How well do first-principles methods describe C4H6N4O8 (P-1)?

Volume. Calculations give 9.67 Å³/atom with r2SCAN+rVV10. In the lab it is 10.52 Å³/atom (297 K, diffraction).